Computed values

With r²SCAN+D3(BJ), we obtain for trigonal Se a volume per atom of 27.0 A^3/atom. Measurements on Se (P3121) find a volume of 26.10 Å³/atom (diffraction).

Calculations on Nb8Os [I4/mmm, tetragonal] with GFN1-xTB (tight binding) yield a volume per atom of 18.2 A^3/atom.